DFT results

Compound, Symmetry, Case, Theory, Remark, Result, lab value
GaAl₂Zn₃Au₃Ti₃, P1̄, -, optB88-vdW, doubtful: it includes the strain energy of another functional's geometry, formation energy -0.4 eV per atom, -
Ga₂MgSSe₃, P1, -, PET-OMAD-S (machine-learned potential), -, V/N 24 Å³ per atom, -
Na4In4As3P, P1, -, HSE06, -, formation energy -0.4 eV per atom, -
Cd₂PbK₂Te₄, C2/m, -, MACE-MPA-0+D3(BJ) (machine-learned potential), -, B0 20 GPa, -
Pd6AuCu2Sn3, Pmmm, "-2.25% biaxial strain in the (010) plane, other dimensions held", r²SCAN, -, mean distance to the closest neighbouring atom 2.710 Å; shortest bond length from Cu to its first coordination sphere 2.688 Å; d_max from Cu to its first coordination shell 2.805 Å, -
Mn₆Ge₂P, P6̄2m, no spin, PBEsol, -, V/N 11 Å³ per atom, -
Mo₂Ge₃, C2/m, on the lattice of Ta2Ge3, r²SCAN, -, mean distance to the closest neighbouring atom 2.629 Å; mean distance between the molybdenum site and the 12 closest atoms 2.915 Å, -
AlInPAs, P3m1, -, r²SCAN, -, density ρ 4.253 g/cm³; mean distance to the closest neighbouring atom 2.477 Å; a 4.068 Å; lattice parameter c 6.748 Å; mean distance between the arsenic site and the 4 closest atoms 2.541 Å, -
Ta₃ZrMg₅, C2/m, C2/m order with 43% unlike pairs, PBEsol, -, formation energy 0.1 eV per atom, -
Ni₄Pd₃, Imm2, no spin, r2SCAN-L, -, DOS within ~0.4 eV of EF 2.115 states/eV per atom, -
γ-TeO₂, P2₁2₁2₁, +4.5% shear strain between [010] and [100], HSE06, doubtful: two programs disagree under PBEsol, hole eff. mass (directional harmonic avg.) 3.031 m_0, -
Mg3Pb4S7, R-3m, +2.25% shear strain between [1-100] and [0001], PET-MAD-S 1.6 (machine-learned potential), -, elastic strain energy 1.679 meV/atom; σ_shear 1.037 GPa, -
stannite Cu2ZnGeSe4, I-42m, -, HSE06, -, calculated Eg 0.8 eV, "Cu2ZnGeSe4 (I-4): band gap = 1.38 eV (powder, diffuse reflectance)"
InCu₄Co, F4̄3m, +1.6% biaxial strain in the (001) plane, PBEsol+DMFT, doubtful: the result may have an error that comes from the set-up or the analysis, largest paramagnetic-state d-shell local moment at long times 1.445 μ_B; max. d-shell μ_inst 1.785 μ_B; quasiparticle mass enhancement 4.120, -
Fe₅Ta₄Ti, P4/mmm, -1.2% biaxial strain in the (001) plane, PBEsol, doubtful, magnetization M 0.3 μB per atom, -
wurtzite ZnS, P63mc, "+3% biaxial strain in the (11-20) plane, other dimensions held", PBEsol, -, calculated Eg 1.8 eV, "unstrained ZnS (2H, P63mc): band gap = 3.91 eV (2 K, gap at Gamma)"
Sc₂Ca₂O₅, Pbam, at 6 GPa, PBEsol, -, V/N 12 Å³ per atom, -
Zr₄CaN₅, I4/m, -, r²SCAN, -, density ρ 6.386 g/cm³; mean distance to the closest neighbouring atom 2.274 Å; a 7.310 Å; lattice parameter c 4.623 Å; mean distance between the calcium site and the 6 closest atoms 2.358 Å, -
Al₄GaP₄As, R3m, +2.4% shear strain between [0001] and [11-20], HSE06, -, "calculated direct gap Eg,dir 2.716 eV; hole eff. mass (directional harmonic avg.) 0.341 m_0; median of the optical transition energies 5.592 eV", -
Pb₄Pt₃RhLa₂, P4̄m2, -, BEEF-vdW, doubtful: it includes the strain energy of another functional's geometry, formation energy -0.4 eV per atom, -
HgAgSI, Pmma, +2.4% biaxial strain in the (001) plane, evGW0@r2SCAN, -, calculated Eg 2.6 eV, -
ScBN₂, P3m1, -, GW (G₀W₀@r2SCAN), -, "calculated direct gap Eg,dir 3.068 eV", -
ZrTa3C3Si, R3m, -, SG4, doubtful: it includes the strain energy of another functional's geometry, formation energy -0.7 eV per atom, -
AlCuNiTi, P3̄m1, on the lattice of HfNiCuAl, LDA, -, DOS within ~0.2 eV of EF 0.597 states/eV per atom, -
zircon-type LuPO₄, I4₁/amd, -, HSE06, -, "calculated direct gap Eg,dir 8.006 eV; median of the optical transition energies 14.05 eV", band gap = 8.3 eV
Ni₂Mo₃Nb₄, P3̄m1, -1.5% uniaxial strain along [1-100], HSE06, -, calculated Eg 0.0 eV, -
Au₄Pd₃, Immm, -, EAM (force field), -, lowest zone-centre optic mode frequency (negative when imaginary) 36.42 cm^-1, -
C₈H₂₆Al₂N₄, P1̄, +2% biaxial strain in the (001) plane, r2SCAN+D3(BJ)-ATM, -, "calculated direct gap Eg,dir 4.212 eV", -
WNi3, P21/m, -, MACE-MPA-0 (machine-learned potential), -, B0 242 GPa, -
Sc₂GeO₅, C2/c, -2% uniaxial strain along [010], r²SCAN, -, V/N 13 Å³ per atom, unstrained Sc2GeO5 (C2/c): volume = 12.69 Å³/atom (diffraction)
WTi2SiC4, P3m1, -, LDA, doubtful: it includes the strain energy of another functional's geometry, formation energy 0.1 eV per atom, -
Sr3LiPd3, Cmcm, +5.4% shear strain between [010] and [100], r²SCAN, -, DOS within ~0.4 eV of EF 0.406 states/eV per atom; elastic strain energy 5.209 meV/atom; σ_shear 1.217 GPa, -